DFT results

Compound & Space group & System & Method & Remark & Result & measured \\
\hline
SnGaZr4C2 & P-6m2 & (11-20) surface, 8.3-Å-thick slab & HSE & - & work function 3.15 eV & - \\
TlNdSe2 & R-3m & - & GGA-PBEsol & not the ground state & lattice constant a 4.237 Å; lattice constant c 22.53 Å; density 7.205 g/cm³; mean distance to the nearest neighbour 3.003 Å; shortest distance between two atoms 2.913 Å & a = 4.32, c = 23.07 Å (α-NaFeO2 type) \\
Zn2CdSSe2 & I-4m2 & - & GGA-PBEsol & - & lowest optical phonon at the zone centre (negative if imaginary) 47.11 cm⁻¹ & - \\
ytterbium(II) bromide (YbBr2) & Pbcn & - & HSE & - & lattice constant a 6.734 Å; lattice constant b 8.244 Å; lattice constant c 7.408 Å; density 5.375 g/cm³; mean distance to the nearest neighbour 2.935 Å; shortest distance between two atoms 2.935 Å & a = 6.677, b = 8.167, c = 7.319 Å (single crystal, 293 K, single-crystal X-ray diffraction, on the paper's own axes) \\
Co2CrW & P4/mmm & C_i⁰, 32-atom host supercell, chemical potentials taken from the elemental phases & PET-OMat-S (machine-learned potential) & - & formation energy -0.12 eV & - \\
wurtzite boron phosphide & - & - & r²SCAN+rVV10 & - & calculated widest gap near the Fermi level 1.130 eV; calculated gap between filled and empty levels 1.130 eV & BP (F-43m): band gap = 2.1 eV (indirect) \\
RuSeTe & P213 & (001) surface, 6.2-Å-thick slab & HSE & - & mean distance to the nearest neighbour 2.465 Å; distance between the film's outermost nuclei 4.614 Å; shortest distance between two atoms 2.396 Å & - \\
Be2GeSiP4 & I-4 & Sn_P, 1 of 16 replaced & revTPSS & - & calculated gap between filled and empty levels 0.000 eV & - \\